Benchmark for La3HfSb5 (P63/mcm)

### Lattice constant c
| source | value | notes |
|---|---|---|
| r²SCAN | 6.41 Å | calculated |
| experiment | 6.348 Å | 295 K, powder X-ray diffraction |

### Debye temperature
| source | value | notes |
|---|---|---|
| r2SCAN+rVV10 | 238 K | calculated |
| experiment | 232 K | calorimetric, relaxation calorimetry |

### Lattice constant a
| source | value | notes |
|---|---|---|
| r²SCAN | 9.663 Å | calculated |
| experiment | 9.577 Å | 295 K, powder X-ray diffraction |